antifluorite K2ReCl6 (Fm-3m); SevenNet-l3i5 (machine-learned potential) (remark: not the ground state); volume 28.7 Å3/atom [experiment: volume = 26.64 Å³/atom (diffraction)]
Fe2CuNi (P3m1); DFT (PBE); volume 11.7 Å3/atom
hexagonal OsSi (osmium monosilicide) (#194), relaxed from the NiAs structure type; DFT-LDA; volume 14.3 Å3/atom [experiment: OsSi (P213): volume = 13.22 Å³/atom (diffraction)]
Mg2ZrSnO6 (Fm-3m); rigid-ion Morse (force field); volume 13.3 Å3/atom